Formula  Space group  Method  Cell volume per atom [Å^3/atom]  lab value
cubic Pt2CuAl  #225  r2SCAN  13.8  -
triclinic RuP4 (ruthenium tetraphosphide)  #2  r2SCAN+rVV10  15.6  -
orthorhombic TiO2 (titanium dioxide)  #74  HSE06  18.4  TiO2 (P42/mnm): volume 10.40 Å³/atom (diffraction)
monoclinic CuNi(TeO3)2  #11  HSE06  12.0  -
rhombohedral KMg(OH)3  #146  r2SCAN+rVV10  9.5  -
(SCl2F)(AsF6)  P21  r2SCAN+D4  16.5  -
rhombohedral BeSiF6  #148  HSE06  9.5  -
tetragonal NiBe3  #139  r2SCAN  8.3  -